Within MS1, InB5P3Sb3 (P3m1) is found to have an energy of formation of 0.1 eV per atom.
Within LDA, trigonal Rb2LiIrBr6 (#164) is found to have an energy of formation of -1.4 eV per atom.
orthorhombic Cu3Pt (#25) was studied in HSE06 (remark: doubtful: it includes the strain energy of another functional's geometry), where its energy of formation equals -0.1 eV per atom. In experiments on Cu3Pt (Pm-3m), the formation enthalpy is -43.2 kJ/mol, or -0.112 eV per atom.
rhombohedral SnGeTe3 (#148) was studied in rVV10, where its energy of formation equals 0.0 eV per atom.
hexagonal Hf2CrN (#194) was studied in r2SCAN+rVV10 (remark: not the ground state), where its energy of formation equals -0.8 eV per atom.